First-principles data

According to GFN1-xTB (tight binding), NaAg4Br5 (space group C2/m) (+0.8% biaxial strain in the (001) plane) has a mean atomic volume of 25 Å³/atom.
According to DFT-PBEsol, LaGa2 (space group P6/mmm) has a formation enthalpy of -0.7 eV/atom. In the lab, LaGa2 (P6/mmm) shows a formation enthalpy of -207.6 kJ/mol, or -0.7172 eV/atom (298 K, direct synthesis calorimetry).
According to DFT-PBE, Lu2HfSiO7 (space group Cm) has a formation enthalpy of -3.3 eV/atom.
According to mBJ, CaYGaO4 (space group I4mm) has a theoretical lowest direct band-gap energy E_dir of 5.521 eV.